Formula & Space group & System & Method & Remark & Calculated band gap [eV] & expt. \\
\hline
rhombohedral CoPt & R-3m & - & optB86b-vdW & - & 0.0 & CoPt (P4/mmm): band gap = 0 eV (metallic, no gap) \\
trigonal HfCr2SiC4 & P3m1 & - & WC & - & 0.0 & - \\
cubic Ba2ZrSnO6 & Fm-3m & - & DD-PBE0 & - & 6.5 & BaZr0.5Sn0.5O3 (alloy, Pm-3m): band gap = 4.2 eV (UV-vis diffuse reflectance at room temperature) \\
2H-TaSe2 & P63/mmc & +3.38% shear strain between [1-100] and [0001] & r2SCAN+D3(BJ) & - & 0.0 & unstrained TaSe2 (P63/mmc): band gap = 0 eV (a metal, no gap) \\
scheelite-type calcium tungsten oxide & - & uniaxial strain ∥ [001]: +3%, transverse dimensions constant & OFR2 & - & 4.1 & - \\
tetragonal CaZn2WAs4 & I-42m & - & HISS & doubtful & 0.2 & - \\
rhombohedral HfSi3C4 & R3m & - & rev-vdW-DF2 & - & 1.3 & - \\
trigonal SrLaNi2Sb2 & P-3m1 & - & r2SCAN meta-GGA & - & 0.0 & - \\
hexagonal AlYZn4 & P6/mmm & - & HISS & - & 0.0 & - \\
triclinic AlTeSe & P1 & - & HSE06 hybrid DFT & - & 0.7 & - \\
cubic TaRuAs & F-43m & biaxial ε∥ = +3%, (111) plane & GW (G₀W₀@r2SCAN) & - & 0.7 & - \\
triclinic NaAgHgSiSeTe3 & P1 & - & HSE06 hybrid DFT & - & 1.0 & - \\
monoclinic SnTeS4 & P2/m & - & LDA (VWN)+SOC & - & 0.6 & - \\
4H-germanium & - & uniaxially strained by -1.6% along [11-20] & HSE06 hybrid DFT & - & 0.6 & - \\
trigonal HgBe3S2Te2 & P3m1 & - & HSEsol & - & 0.0 & - \\
orthorhombic trilithium niobate & Imm2 & - & TASK & - & 6.1 & - \\